DFT results

zirconium rhodium zinc germanide (Zr3RhZn3Ge2) (P-62m, No. 189); PET-MAD-S 1.6 (machine-learned potential) (remark: without LO-TO splitting); top zone-centre optical mode 254 cm-1
Y2NO (R-3m, No. 166); DFT (LDA); heat of formation -2.82 eV per atom
Au3TeSe3Br (R3m, No. 160); DFT-r2SCAN; heat of formation 0.00 eV per atom
intermetallic MoAl7 (P2/m, No. 10); DFT-r2SCAN; mean free path le of conduction electrons at 300 K 5.743 nm
beryllium carbide (BeC2) (P4_2/mnm, No. 136); DD-r2SCANH; theoretical band-gap energy 3.03 eV
tantalum vanadium iridium oxide (TaVIr2O8) (Immm, No. 71), +1% biaxial strain in the (001) plane, other dimensions held; HISS; total magnetic moment per atom 0.00 Bohr magnetons per atom
intermetallic TiRh7 (Fm-3m, No. 225); r2SCAN+rVV10; density of states within about 0.2 eV of the Fermi energy 0.821 states/eV per atom
MgHfRuPt (F-43m); DFT-PBEsol; heat of formation -0.72 eV per atom
Cd2HgZn3S6 (P3m1); OFR2; theoretical band-gap energy 0.91 eV
strontium molybdenum fluoride (SrMoF6) (I4/m, No. 87), -2% uniaxial strain along [110]; DFT-PBEsol; average volume per atom 19.9 Å^3/atom
scheelite ZrGeO4, +1.5% biaxial strain in the (001) plane, other dimensions held; DSH; theoretical band-gap energy 6.78 eV
intermetallic PtAl5 (P-3m1, No. 164); OFR2; theoretical band-gap energy 0.00 eV
lanthanum ruthenium phosphide (LaRuP) (P6_3/mmc, No. 194); TM; heat of formation -0.92 eV per atom
copper bismuth hafnium sulfide (CuBiHfS4) (Imma, No. 74); DFT-PBEsol; bulk modulus B 76 GPa
barium magnesium bismuth fluoride (BaMgBiF) (P4/nmm, No. 129); optB88-vdW; theoretical lowest direct band-gap energy E_dir 1.262 eV; vs experiment: band gap = 0.9 eV (LaOAgS-type (1111) tetragonal, powder, diffuse reflectance)
monoclinic SrAl2O4; MACE-MPA-0 (machine-learned potential); heat of formation -3.21 eV per atom; vs experiment: formation enthalpy = -2338.9 kJ/mol, or -3.463 eV/atom (298 K)
WAlSe3S (Amm2); DFT-r2SCAN (remark: doubtful: the cells may differ in a second way, such as a distortion that only some of them made, so their differences needn't come from the stated change); density of states within about 0.4 eV of the Fermi energy 0.340 states/eV per atom
lithium copper bromide (Li4CuBr5) (R3m, No. 160); DFT-PBEsol; bulk modulus B 25 GPa
yttrium tungsten nitride (YWN3) (Pm, No. 6); DFT-PBEsol (remark: doubtful); orientation-averaged phonon thermal conductivity at 300 K 16.11 W m⁻¹ K⁻¹; directionally averaged lattice thermal conductivity at 300 K without isotope scattering 16.17 W m⁻¹ K⁻¹
SbF3 (Cmcm, No. 63); DFT-PBEsol (remark: doubtful: two programs disagree under PBEsol); average volume per atom 14.3 Å^3/atom; vs experiment: SbF3 (Ama2): volume = 16.76 Å³/atom (diffraction)
cadmium rhodium fluoride (CdRhF6) (R-3, No. 148); PBEsol+SOC; density of states within about 0.2 eV of the Fermi energy 0.778 states/eV per atom; largest on-site spin moment 0.621 μB; maximum on-site orbital magnetic moment (absolute value) 0.220 μB
Mg3TaNb2Pt6 (Cmmm); SevenNet-l3i5 (machine-learned potential); Voigt–Reuss–Hill shear modulus 42.83 GPa; Young's modulus (Voigt–Reuss–Hill average) 115.9 GPa; ω_max(Γ) of the simulation cell 304.1 cm-1; ΔE_mix vs. P4/mmm MgTaPt2 and P4/mmm MgNbPt2 -2.500 meV atom⁻¹; ν_VRH 0.353; longitudinal sound velocity vl (polycrystalline) 3.754 km s⁻¹
iron gallium silicide (Fe3GaSi2) (P4/mmm, No. 123); DFT-PBEsol; average volume per atom 10.6 Å^3/atom
NaAuICl (R3m); WC; electron effective mass m* 0.46 m₀
GeSi2 (P3m1, No. 156); MS1; theoretical lowest direct band-gap energy E_dir 1.897 eV
magnesium mercury oxide (MgHg2O3) (Pmm2, No. 25); DFT-r2SCAN (remark: without LO-TO splitting); top zone-centre optical mode 576 cm-1
Na2CdSnO4 (I-4); DD-r2SCANH; theoretical band-gap energy 4.54 eV
Mg3ZnS4 (Cmmm); DFT-r2SCAN; theoretical band-gap energy 1.78 eV
Pd3Nb2O8 (P-1); SevenNet-l3i5 (machine-learned potential); average volume per atom 13.7 Å^3/atom
potassium silver antimonide (K3Ag3Sb2) (R-3m, No. 166); DFT-PBEsol; single-crystal elastic constant C13 13.27 GPa; single-crystal elastic constant C33 41.18 GPa; single-crystal elastic constant C44 11.96 GPa; ν_VRH 0.286; longitudinal sound velocity vl (polycrystalline) 2.792 km s⁻¹; transverse sound velocity vt of the polycrystalline aggregate 1.529 km s⁻¹
ordered Ge0.5Si1.5C3 (Cm, No. 8); GFN1-xTB (tight binding) (remark: doubtful: it relaxed to a cell whose proportions differ from the given one's by over 8%); average volume per atom 10.5 Å^3/atom
MgHf3C (Pm-3m); TM; heat of formation -0.37 eV per atom